Simulation summary

According to r2SCAN+U, Ba2 Nb1 Ni1 O6 (Fm-3m, #225) has a heat of formation of -2.7 eV atom⁻¹. According to an estimate of Ce³⁺'s light (PBEsol ΔSCF and a learned potential's force constants), orthorhombic GdScO3 has an estimated Stokes shift for trivalent cerium of 0.47 eV and an estimated FWHM of each of the two Ce³⁺ emission bands at 300 K of 275 meV.